We ran BLYP on RbAuCl₄ (C2/c) and found that its a is 13.148 angstrom, its b-axis lattice constant is 6.181 angstrom, its cell length c is 10.843 angstrom and its lattice parameter β is 102.89 deg. Experiment gives RbAuCl4 (C2/c) b = 5.902 Å (crystal structure determination, on the paper's own axes).

When α-B₆O is calculated with BLYP, the E_form is -0.74 eV atom⁻¹.

We ran HSE06+D3 on AuGa₂ (Fm3̄m) and found that its volume per atom is 18.0 Å^3/atom. In the lab, it shows a volume of 18.57 Å³/atom (diffraction).

When rock-salt AgF (Fm-3m) is calculated with PET-OMAD, harmonic, on a structure that the potential relaxed and DFT didn't, the frequency of the q = 0 transverse optical mode is 201 cm^-1. Measurements on it find a zone-centre TO phonon of 176 cm⁻¹ (low temperature).

When tetragonal TlInSe₂ is calculated with revTPSS, the a is 8.043 angstrom and the cell length c is 6.850 angstrom. Measurements on it find a = 8.075 Å.

When antiferroelectric orthorhombic PbHfO₃ is calculated with optB88-vdW, the compression modulus is 135 GPa. In the lab, PbHfO3 (Pbam) shows a bulk modulus of 142 GPa (orthorhombic perovskite).

When trirutile-type NiTa₂O₆ (on the r2SCAN+D4 structure) is calculated with HSE (remark: on the structure from r²SCAN+D4, of the electrons alone, at long wavelengths), the refr. index is 2.20 and the birefringence is 0.100.

We ran revPBE on OsAl₂ (I4/mmm) and found that its volume per atom is 14.2 Å^3/atom.